| Compound | Space group | Case | Theory | Remark | Result | experiment |
|---|---|---|---|---|---|---|
| MgZn2SSe2 | P3m1 | - | LDA | - | calculated smallest direct gap 1.260 eV | - |
| lithium copper tantalum selenide (LiCu2TaSe4) | P-42m | substitutional chlorine impurity at the selenium site (Cl_Se), 1-in-16 replacement | PBEsol | - | net spin moment of the cell 0.996 μB; largest spin moment on one atom 0.377 μB | - |
| niobium molybdenum chromium carbide (NbMoCr2C2) | P4mm | (110) face, d_slab = 6.5 Å | r²SCAN | - | calculated band gap 0.0 eV | - |
| ordered In0.625Ga0.375Te | I4/mmm | neutral vacant tellurium site (Va_Te) (next to 1 Ga and 5 In), 32-atom simulation cell, with respect to the elemental phases | r²SCAN | - | defect formation energy 1.7 eV | - |
| rhodium nickel telluride (RhNi2Te6) | P-31m | (11-20) face, d_slab = 13.4 Å | r²SCAN | - | surface energy 0.6 J/m² | - |
| intermetallic Sc3Pt2Ga3(10-10) | P-62m | d_slab = 18.3 Å | r2SCAN+SOC | - | surface energy 1.7 J/m² | - |
| magnesium yttrium fluoride (MgY2F8) | C2/m | (010) face, d_slab = 10.5 Å | vdW-DF-cx | - | electron affinity 1.7 eV | - |
| cesium vanadium nitride (CsVN2) | I4_1/amd | - | HSE06 | - | lattice constant a 5.855 Å; lattice constant c 8.278 Å; density 4.959 g/cm³; mean distance to the nearest neighbour 2.202 Å; mean distance from Cs to its 20 nearest neighbours 3.494 Å | - |
| KLaFe2O6 | P4/mmm | - | MS1 | - | density of states within about 0.4 eV of the Fermi level 0.233 states/eV per atom; largest spin moment on one atom 3.246 μB | - |
| BiCrF6 | R-3 | neutral Cr vacancy, 32-atom cell | PBEsol+DMFT | - | largest lasting moment of a d shell in the paramagnet 2.921 μB; largest instantaneous moment of a d shell 3.046 μB | - |
| titanium gallium germanide (Ti2GaGe3) | - | film with its surfaces parallel to the (010) planes, thickness ≈ 11 Å, indices referred to the ordered cell, Zr substituted for the outermost Ti | r²SCAN | - | work function 4.3 eV | - |
| CsRbCd2Sb2 | P-3m1 | Bi substituting for Sb, 1 in 8 | HSE06 | doubtful: it includes the strain energy of another functional's geometry | substitution energy 0.3 eV | - |
| magnesium cadmium zinc oxide (Mg6CdZnO8) | Cmmm | substitutional copper impurity at the magnesium site (Cu_Mg) (site 2 of 2), 1-in-12 replacement | HSE06 | - | calculated gap between filled and empty levels 3.010 eV; net spin moment of the cell 1 μB; largest spin moment on one atom 0.741 μB | - |
| In7GaAl2P6As4 | C2 | - | r2SCAN+D3(BJ) | - | hole mass (harmonic mean over directions) 0.194 m_e | - |
| Sb2SeTe2 | P-1 | substitutional arsenic impurity at the selenium site (As_Se) (6-fold site), 1-in-6 replacement | HSE06+D3(BJ) | - | calculated widest gap near the Fermi level 0.292 eV; calculated gap between filled and empty levels 0.000 eV | undoped Sb2SeTe2 (alloy, R-3m): band gap = 0.42 eV (98 K, FTIR) |
| WMnNi2 | I4/mmm | - | HSE06 | - | calculated band gap 0.0 eV | - |
| BaHfV2O8 | P-3m1 | N substituting for O (3-fold site), 4.17% N | HSE06 | - | calculated gap between filled and empty levels 2.239 eV; net spin moment of the cell 1 μB; largest spin moment on one atom 0.630 μB | - |
| magnesium tin indium selenide (MgSnIn4Se8) | R3m | neutral magnesium antisite on the indium site (Mg_In) (4-fold site), 28-atom supercell | r2SCAN+SOC | - | density of states within about 0.4 eV of the Fermi level 0.177 states/eV per atom | - |
| intermetallic Ni2InSn | Pmm2 | neutral vacant tin site (Va_Sn) (site 1 of 3), 24-atom simulation cell, with respect to the elemental phases | r²SCAN | - | defect formation energy 2.5 eV | - |
| strontium ruthenium silicide (SrRuSi3) | I4mm | - | PET-OMAD-S (machine-learned potential) | - | elastic constant C44 49.84 GPa; Poisson's ratio (Hill average) 0.325 | - |
| cobalt nickel germanide (CoNi7Ge4) | Pm | substitutional copper impurity at the nickel site (Cu_Ni) (site 2 of 7), 1-in-14 replacement | PBEsol | - | substitution energy 0.7 eV | - |
| InCoF6 | R-3 | - | LDA | - | density of states within about 0.4 eV of the Fermi level 0.564 states/eV per atom; spin polarisation near the Fermi level -79.62 %; largest spin moment on one atom 3.036 μB | - |
| ordered In0.6Ga0.4P(100) | I-4m2 | d_slab = 6.0 Å | sX-LDA | - | electron affinity 4.8 eV | - |
| ordered GaTe0.5S0.5 | - | two-dimensional structure | HSE06 | - | calculated widest gap near the Fermi level 2.113 eV; calculated gap between filled and empty levels 2.113 eV | - |